{"formula": "Al4Gd", "sg": "Imma", "xc": "DFT-r2SCAN", "energy of formation [eV/atom]": -0.4}
{"formula": "Fe3TlO6", "sg": "P312", "xc": "r2SCAN+U", "net moment [μB/atom]": 0.0}
{"formula": "manganese phosphide", "sg": "P213", "case": "non-spin-polarized", "xc": "DFT-r2SCAN", "volume [Å³/atom]": 11, "measured": "MnP (Pnma): volume 12.34 Å³/atom (diffraction)"}
{"formula": "Sn2AuMn5", "sg": "P4/mmm", "xc": "DFT-r2SCAN", "density [g/cm³]": 8.51, "energy above competing phases [meV/atom]": 63, "cohesive energy [eV/atom]": 3.37, "states at Fermi level [per eV per atom]": 0.44}